First-principles data

## Cs1 Pt5 Sn1 Te2 (space group Pmma, orthorhombic)
r²SCAN results
bulk modulus K: 50 GPa

## Sc3SbSe6 (space group C2/m)
r2SCAN+rVV10 results
ρ_calc: 4.77 g cm⁻³
formation energy with respect to competing phases: 51 meV/atom
cohesive energy: 4.67 eV/atom

## Al1 Co1 Mn1 Os1 (space group F-43m, cubic)
r²SCAN results
shear modulus: 117 GPa
tensile modulus: 294 GPa

## B10 Hf4 Pb1 Tl1 Zr2 (space group P3m1, trigonal)
r²SCAN results
magnetic moment: 0.0 μB/atom

## Co1 Ni4 Te8 (space group P-3m1, trigonal), (01-11) facet, non-spin-polarized
r²SCAN results
γ_surf: 0.4 J m-2

## La2RhO4 (space group Cmce)
r²SCAN results
calculated band-gap energy: 0.3 eV

## Br3 I3 La1 Y1 (space group R3, rhombohedral)
PBEsol ΔSCF, scaled to measurement results
estimated position of the lowest-energy 4f–5d absorption of trivalent cerium: 3.45 eV

## Li2Sr2GaAlN4 (space group P-1)
r2SCAN+U, at the ground state's structure results
estimated EC − E_5d(Ce³⁺): 0.69 eV